At the HSE06 level, the (010) surface plane of Bi1 Sb1 Se5 Sn2 (Cm, monoclinic) (11.7 Å thick film) shows a valence band maximum below the vacuum level of 4.88 eV.

According to r2SCAN, monoclinic HfO2 (P21/c) has a mean atomic volume of 11.5 Å³/atom. When it is measured, the volume is 11.53 Å³/atom (diffraction).

At the r2SCAN level, Cu2 Ga2 La1 Mg1 (P-3m1, trigonal) shows an enthalpy of formation of -0.42 eV atom⁻¹.

At the PET-OMat-S (machine-learned potential) level, Hf4Cu4Ge2Si2Bi3Sb (Fmm2) shows an enthalpy of formation of -0.13 eV atom⁻¹.

According to r2SCAN, the point defect Ta_Zr (site 1 of 4) in ordered Zr0.625Ti0.375N (Cmm2, orthorhombic) (1/10 substitution) has an a-axis lattice constant of 6.295 Å, a b-axis length of 8.917 Å, a unit-cell edge length c of 6.299 Å, an average of the 6 shortest interatomic distances from the doping site of 2.181 Å and a relative change in mean atomic volume of -1.011 %.

At the LDA level, Sb substituting for S (site 1 of 2) in Ag2Al2S3Se (C2) (1 in 12) shows a calculated largest gap near EF of 0.735 eV and a calculated energy of the lowest unoccupied state relative to the highest occupied state of 0.000 eV.

At the PBEsol level, a neutral V interstitial in VPd3Au12 (P4/mmm) (32-atom cell) (remark: doubtful: the average over energy may be far from the value at the Fermi level itself, and can even change the other way) shows a density of electronic states g(E) within roughly 0.4 eV on either side of the Fermi level of 0.468 states/eV per atom.

At the PET-OMat-S (machine-learned potential) level, the point defect Zn_Ag in Ag1 Au3 Sn3 (R-3, rhombohedral) (1/4 substitution) shows a substitution energy E_sub of -0.02 eV.